Calculated properties

DFT-r2SCAN gives Be1 Te2 Zn1 in No. 156 a volumetric mass density of 5.343 g cm⁻³, an average nearest-neighbour interatomic distance of 2.507 Å, a unit-cell edge length a of 4.150 Å, a c of 6.866 Å and an average distance from the Be site to its 4 nearest neighbors of 2.502 Å.
MS2 predicts that CdZn4S4Se in I-4m2 has a hole effective mass mh* harmonically averaged over directions of 0.378 m0.
SG4 predicts that Hg1 Mg3 Te4 in No. 215 has a mean atomic volume of 33.5 Å³/atom.
DFT-r2SCAN predicts that SrCdC2N4 in R-3m (1 + 1 superlattice) has a mean atomic volume of 15.2 Å³/atom.
DFT-r2SCAN predicts that Zr7TiN4 in Imm2 has a calculated bandgap of 0.00 eV.
BEEF-vdW gives Au1 K1 P1 Rb1 in No. 11 a ΔHf of -0.49 eV per atom.
MACE-MPA-0 (machine-learned potential) gives C1 Si3 Ta8 in No. 89 a frequency of the lowest Γ-point optical mode (negative values denote imaginary frequencies) of -152.0 cm^-1.
optB88-vdW predicts that Ir2 Rh1 Sc1 in No. 123 has a frequency of the lowest Γ-point optical mode (negative values denote imaginary frequencies) of 116.5 cm^-1.
DFT-r2SCAN predicts that GaAl2P2As in P3m1 (-1% uniaxial strain along [11-20]) has a strain-induced change in total energy of 0.920 meV atom⁻¹ and a uniaxial normal stress (compression negative) of -1.359 GPa.
Measurements on Mg1 O3 Si1 (Pbca) find a formation enthalpy of -1546 kJ/mol (298.15 K, critical evaluation of calorimetric and phase-equilibrium data). DFT-r2SCAN predicts that Mg1 O3 Si1 in No. 155 has a ΔHf of -2.85 eV per atom.
MS2 predicts that Ni3 Sr2 in No. 164 has a density of states within about 0.2 eV of the Fermi energy of 0.791 states/eV per atom.
DFT-HSE06 predicts that LiFeCl6 in P-1 (on the lattice of LiRuCl6) has a calculated bandgap of 0.93 eV.
DFT-HSE06 predicts that Al2 Pt5 Y1 in No. 139 has a density of states within about 0.2 eV of the Fermi energy of 0.170 states/eV per atom, a GH of 80.14 GPa, a Hill Young's modulus EH of 210.7 GPa, a second-order elastic constant C11 of 277.7 GPa, a second-order elastic constant C12 of 152.0 GPa and a second-order elastic constant C13 of 143.7 GPa.
SevenNet-l3i5 (machine-learned potential) predicts that Bi1 F6 Hg1 K1 in No. 174 has a ΔHf of -2.23 eV per atom.
DFT-HSE06 gives Ca1 Fe1 O1 S1 in No. 4 (+2.4% (100) biaxial strain) a longest Ca–neighbour distance in the first coordination sphere of 2.326 Å.
SevenNet-0 (machine-learned potential) predicts that scheelite-type YVO4 has a frequency of the lowest Γ-point optical mode (negative values denote imaginary frequencies) of 132.7 cm^-1.
DFT-r2SCAN predicts that Cu3 Ti1 in No. 59 has a unit-cell edge length a of 4.270 Å, a lattice constant b of 5.383 Å, a c of 4.385 Å, a volumetric mass density of 7.859 g cm⁻³, an average nearest-neighbour interatomic distance of 2.517 Å and a minimum distance from Ti to its nearest neighbors of 2.557 Å.
PET-OMAD-S (machine-learned potential) predicts that Al1 Cu1 Ir1 Ta1 in No. 216 has a mean atomic volume of 14.5 Å³/atom.
Measurements on unstrained AlN (P63mc) find a volume of 10.43 Å³/atom (diffraction). SCAN predicts that AlN in P42/mnm (+3% uniaxial strain along [110]) has a mean atomic volume of 11.0 Å³/atom.
DFT-HSE06 predicts that Na2SrPbBr6 in R3 has a ΔHf of -1.72 eV per atom.
DFT-r2SCAN predicts that Nb2CSb MAX phase in P63/mmc has a frequency of the lowest Γ-point optical mode (negative values denote imaginary frequencies) of 87.49 cm^-1.
DFT-r2SCAN predicts that Ga7P2Bi2Sb3 in R3m has a mean atomic volume of 27.1 Å³/atom.
DFT-r2SCAN predicts that KTlTeSe4 in Cm has a frequency of the lowest Γ-point optical mode (negative values denote imaginary frequencies) of 32.05 cm^-1.
PET-OMat-S (machine-learned potential) gives VWCN in P3m1 a mean atomic volume of 9.8 Å³/atom.